When cubic ScPb2TaO6 is calculated with AM05, the average volume per atom is 13.3 Å³/atom.
When a sheet of TiSe2 (+1.5% biaxial strain in its plane) is calculated with vdW-DF-cx, the minimum optical phonon frequency ω_min at the Γ point (imaginary modes negative) is 102.7 cm-1.
We ran PET-OMat-S (machine-learned potential) on HfTaNb2N4 (P3m1) (P3m1 chemical order, 10% hetero-pairs) and found that its bulk modulus is 314 GPa.
We ran GGA-PBE on Al3PAs2 (Imm2) and found that its minimum optical phonon frequency ω_min at the Γ point (imaginary modes negative) is 96.06 cm-1.
When Ga4Se3S (R3m) (+1.6% biaxial strain in (0001), no Poisson relaxation) is calculated with PBE+D3(BJ), the nearest-neighbor distance averaged over all atoms is 2.450 Å, the shortest center-to-vertex distance in the Se coordination polyhedron is 2.481 Å and the longest Se bond length in the first coordination shell is 2.483 Å.
When BaCaSn2O6 (P4/mmm) is calculated with GGA-PBEsol (remark: without LO-TO splitting), the maximum zone-center phonon frequency (no LO-TO splitting) is 789 cm-1.
When Pd3Pt3Si2 (Pmmm) is calculated with SevenNet-l3i5 (machine-learned potential), the minimum optical phonon frequency ω_min at the Γ point (imaginary modes negative) is -118.3 cm-1.
When MgZnO2 (P3m1) (+2.4% uniaxial strain parallel to [0001]) is calculated with WC, the computed direct band gap is 1.581 eV. Experiment gives MgZnO2 (alloy, P63mc) a band gap of 4.5 eV (film).
We ran GGA-PBEsol on W3MoO12 (Cm) (+2.4% uniaxial deformation along [100], cell otherwise fixed) (remark: doubtful) and found that its electron effective mass m* is 0.43 m0.
We ran GGA-PBE on HfNbO4 (I41/amd) and found that its E_f is -2.84 eV/atom.
When HfZrSi2S8 (I-4m2) is calculated with GGA-PBEsol, the minimum optical phonon frequency ω_min at the Γ point (imaginary modes negative) is -55.53 cm-1.
We ran GGA-PBEsol on MgZnSi2O6 (R3) (remark: doubtful) and found that its hole effective mass (harmonic mean over directions) is 2.117 m0.
We ran PBE+D3(BJ) on TaNb3S8 (P2/m) (biaxially strained by -2% in the (001) plane) and found that its longest S bond length in the first coordination shell is 2.459 Å and its εzz (z normal to the (001) plane) is 0.644 %.
When V6OsGe (Pm-3) is calculated with GGA-PBE, the lattice parameter a is 4.780 Å, the ρ_calc is 8.641 g/cc and the nearest-neighbor distance averaged over all atoms is 2.439 Å.
When SnGeO3 (R32) is calculated with GGA-PBE, the hole effective mass (harmonic mean over directions) is 0.528 m0, the VRH shear modulus G is 30.32 GPa, the aggregate Young's modulus Y (VRH) is 84.63 GPa, the elastic stiffness coefficient c11 is 205.5 GPa and the elastic stiffness coefficient c12 is 121.2 GPa.
When Na2TaNbO6 (Pm) is calculated with DFT-LDA, the electron effective mass m* is 0.43 m0.